Simulation summary

Compound & Space group & Case & Theory & Remark & Result & lab value \\
\hline
SO$_6$I$_2$ & C2/c, no. 15 & - & PBE+D3(BJ) & - & mean interlayer spacing ⟨d⟩ 4.120 Å & - \\
TaTi$_3$O$_8$ & Pmmm, no. 47 & - & LAK & - & density of states within about 0.4 eV of the Fermi energy 0.518 states/eV per atom & - \\
(11-20) Sn$_2$SiGe$_3$ surface & P3m1, no. 156 & 4.2 Å film, hydrogen-capped & r2SCAN & - & surface energy γ relative to the bulk crystal and gas-phase H$_2$ 0.289 J/m^2 & - \\
TaYSe₂S₄ & Pm & - & PBE+D3(BJ) & - & enthalpy of formation -1.04 eV/atom & - \\
Pt2SSe3 & Pm & sheet, 1 layer & r²SCAN+D3(BJ) & - & calculated band-gap energy 1.65 eV & - \\
Sn2GeSeTe2 & P3m1 & Ga substituting for Sn (6-fold site), 1 in 8 & PBEsol & - & calculated largest energy gap near the Fermi level 0.274 eV; calculated energy separation between the highest filled and lowest empty states 0.000 eV & - \\
In$_2$AlN$_3$ & P3m1, no. 156 & sulfur dopant on a nitrogen site (S$_{\mathrm{N}}$) (site 1 of 6), 1 in 18 & PBE & - & calculated energy separation between the highest filled and lowest empty states 0.000 eV & - \\
trigonal antimony triiodide & - & freestanding sheet, 2 layers & LDA & - & average electron effective mass 0.32 m0 & - \\
ordered Ta$_{0.5}$Nb$_{0.5}$N & - & (10-10)-cut slab, about 10 Å thick & PW91 & - & density of states within about 0.2 eV of the Fermi energy 0.412 states/eV per atom & - \\
(110) rutile germanium dioxide surface & P4$_2$/mnm, no. 136 & 6.3 Å film & HSE06@PBE & - & calculated smallest direct gap 3.582 eV & bulk GeO2 (rutile, P42/mnm): band gap 4.68 eV (10 K, optical absorption) \\
C14 ScOs$_2$ & - & zirconium dopant on a scandium site (Zr$_{\mathrm{Sc}}$), 25% Zr & r2SCAN & - & length of lattice vector a 5.174 Å; c-axis lattice parameter 8.593 Å; average distance from the impurity site to the 16 nearest atoms 3.085 Å; ΔV$_{atom}$/V$_{atom}$ 0.318 % & - \\
(0001) ordered W$_{0.25}$Mo$_{0.75}$ surface & R-3m, no. 166 & 3.6 Å film & PBEsol & - & density of states within about 0.2 eV of the Fermi energy 1.467 states/eV per atom & - \\
1T-hafnium diselenide & - & freestanding sheet, 4 layers & HSE06@PBE & - & CBM depth below vacuum 4.75 eV & - \\
ZrTi$_2$N$_3$ & Immm, no. 71 & - & PBEsol & - & cell volume per atom 10.2 Å³ per atom & - \\
zinc-blende AlAs & F-43m & neutral As-on-Al antisite, 54-atom cell, Al-rich & PET-OMAD-S (machine-learned potential) & - & formation enthalpy 2.89 eV & - \\
Cu2CdSnO4 & P312 & neutral O vacancy (4-fold site), 24-atom cell & PBEsol & doubtful & density of states within about 0.4 eV of the Fermi energy 0.142 states/eV per atom & - \\